Simulation summary

Calculations on Ti2TaNbC4 in P4/mmm with PBE yield a volume of 11 Å³ per atom.

Calculations on tetragonal Al1 N2 P1 in P$\bar{4}$m2 with PBEsol (remark: without LO-TO splitting) yield a top optical phonon of 584 cm⁻¹.

With PBE, we obtain for cubic Cs1 F4 Li3 in Pm$\bar{3}$m an energy of formation of -2.3 eV per atom.

With rev-vdW-DF2, we obtain for LaIn3 in Pm-3m a volume of 27 Å³ per atom.

With PBE, we obtain for vacancy-ordered double perovskite Rb2SnBr6 in Fm-3m a volume of 37 Å³ per atom.

Calculations on hexagonal Hf1 N2 Zr1 in P$\bar{6}$m2 with PBEsol yield a resistivity at 300 K of 15 μΩ cm.

Calculations on zinc-blende CdS in F-43m with PBE yield a computed band gap of 1.0 eV. As measured, CdS (F-43m) has a band gap of 2.5 eV (cubic, direct).

With PBEsol, we obtain for trigonal Ag1 Al3 in P$\bar{3}$m1 a resistivity at 300 K of 6 μΩ cm.

With PW91, we obtain for cubic Ir1 Sn2 in Fm$\bar{3}$m a density of states within about 0.2 eV of the Fermi level of 0.468 states/eV per atom.

Calculations on Cu with PBE yield a volume of 12 Å³ per atom. As measured, it has a volume of 11.49 Å³/atom (180 K, diffraction).

With PET-OMAD-S (machine-learned potential), we obtain for zircon-type LuVO4 in I41/amd (at 3 GPa) a lowest optical phonon at the zone centre (negative if imaginary) of 39.65 cm⁻¹.

Calculations on cubic diamond (C) (under uniaxial strain of +0.8% in the [001] direction) with GFN1-xTB (tight binding) (remark: without LO-TO splitting) yield a top optical phonon of 1314 cm⁻¹. Experiment gives unstrained C (diamond, Fd-3m) a highest zone-centre phonon of 1332 cm⁻¹ (single crystal, Raman).

With PBEsol, we obtain for hcp Y in P6$_3$/mmc ((11$\bar{2}$0) biaxial strain, ε = +0.75%) a lattice constant a of 3.614 Å, a lattice constant c of 5.639 Å, a density of 4.658 g/cm³, a mean distance to the nearest neighbour of 3.503 Å, a shortest distance from Y to its first shell of neighbours of 3.503 Å and a longest distance from Y to its first shell of neighbours of 3.614 Å. Experimentally, unstrained Y (P63/mmc) has a density of 4469 kg/m³ (293 K). Experimentally, unstrained Y (hcp, P63/mmc) has a = 3.66 Å (298 K).

With HSE06@PBE, we obtain for InBN2 in P-4m2 a computed band gap of 1.9 eV.

Calculations on Ba2PCl in R-3m with PBEsol (remark: without LO-TO splitting) yield a top optical phonon of 222 cm⁻¹.

Calculations on N1 Ti1 (external pressure of 4.5 GPa) with SevenNet-0 (machine-learned potential) yield a volume of 9 Å³ per atom. In the lab, N1 Ti1 (Fm-3m) at ambient pressure shows a volume of 9.51 Å³/atom (diffraction).